First-principles data

## HfSiC2 (Pmn21)
PET-MAD-S 1.6 (machine-learned potential) results
lowest ω_opt(Γ) (< 0 if imaginary): 118.5 1/cm

## PbTi2O5 (Pmmn), at 6 GPa
r2SCAN results
volume per atom: 11.6 A^3/atom

## orthorhombic HfW2TiO8 (Cmmm, No. 65)
PBEsol results
bulk modulus K: 263 GPa

## cubic perovskite CsYbCl3 (Pm-3m)
BLYP+D3(BJ) results
volume per atom: 31.8 A^3/atom

## triclinic CuO2F6 (P-1, No. 2), at 1 GPa
PBEsol+SOC results
total magnetic moment per atom: 0.11 μB/atom

## monoclinic magnesium titanium trioxide (C2/m, No. 12)
PBEsol results
static refractive index n(0) averaged over directions: 1.990
experiment: MgTiO3 (geikielite (hexagonal), R-3): refractive index = 2.19 (mean index)

## LiNi7 (Fm-3m), on the lattice of PtNi7
AM05 results
density of states within about 0.2 eV of the Fermi energy: 1.245 states/eV per atom
spin polarisation in the vicinity of the Fermi level: -68.36 %
largest atomic spin magnetic moment: 0.568 Bohr magnetons

## rhombohedral InGa4P4Sb (R3m, No. 160), +6.75% shear strain between [11-20] and [1-100]
PBEsol results
lowest ω_opt(Γ) (< 0 if imaginary): 35.70 1/cm

## orthorhombic VMo2NbC4 (Cmmm, No. 65)
LDA results
computed bandgap energy: 0.00 eV

## Ba2HfO4 (Pbam)
PBEsol results
remark: without LO-TO splitting
maximum zone-center phonon frequency (no LO-TO splitting): 615 1/cm

## monoclinic BaNbP2O8 (C2/m, No. 12)
r2SCAN results
volume per atom: 14.6 A^3/atom

## HAlSe2 (Cm)
HSE06 results
computed E_g^dir: 3.510 eV

## Ba2LaRuO6 (R-3), -2% uniaxial strain along [11-20]
HSE06 results
remark: not the ground state
largest atomic spin magnetic moment: 1.882 Bohr magnetons
strain-induced change in total energy: 0.517 meV atom⁻¹
uniaxial stress (tension positive): -1.193 GPa
experiment: unstrained Ba2LaRuO6 (P-1): ordered moment = 1.96 μB (powder, for Ru, neutron diffraction)

## monoclinic Na4GaI5 (C2/m, No. 12)
PBEsol results
directionally averaged hole effective mass (harmonic mean): 0.999 m₀
modulus of rigidity (Hill average): 8.96 GPa
Young's modulus E in the Hill approximation: 23.03 GPa
ν (Hill average): 0.284
speed of sound (longitudinal, polycrystalline): 2.729 km s⁻¹
aggregate shear-wave velocity V_S: 1.498 km s⁻¹

## monoclinic Cu2CdSiSe3Te (Cm, No. 8)
PET-OMat-S (machine-learned potential) results
volume per atom: 24.4 A^3/atom

## monoclinic NbRu2RhAl2 (P2/m, No. 10)
MS-PBEl results
density of states within about 0.4 eV of the Fermi energy: 0.209 states/eV per atom

## rhombohedral CaPdAgGa (R3m, No. 160)
PBEsol results
elastic Debye temperature θ_D: 236.9 K

## tetragonal HfTi2Li3 (P4/mmm, No. 123)
PET-OMat-S (machine-learned potential) results
modulus of rigidity (Hill average): 22.67 GPa
Young's modulus E in the Hill approximation: 59.69 GPa
elastic stiffness coefficient c11: 66.07 GPa
elastic stiffness coefficient c12: 51.11 GPa
elastic stiffness coefficient c13: 48.52 GPa
elastic stiffness coefficient c33: 60.89 GPa

## tetragonal NbCo2Cu (P4/mmm, No. 123)
PBEsol results
remark: without LO-TO splitting
maximum zone-center phonon frequency (no LO-TO splitting): 268 1/cm

## monoclinic BaSrSnTe3 (C2/m, No. 12)
PBEsol results
mean clamped-ion dielectric constant: 9.433
static refractive index n(0) averaged over directions: 3.071

## tetragonal EuTi2Ir2 (I4/mmm, No. 139)
PBEsol results
formation enthalpy: -0.70 eV/atom

## trigonal Rb2Sn2PSb (P3m1, No. 156)
MS2 results
remark: doubtful: the gap is so narrow that the bands may be inverted
m_e*: 0.18 m₀

## PdAu2In (Fm-3m)
optB86b-vdW results
volume per atom: 17.6 A^3/atom

## orthorhombic Ba2CuNiGe6 (Amm2, No. 38), at 8 GPa
AM05 results
density of states within about 0.2 eV of the Fermi energy: 0.300 states/eV per atom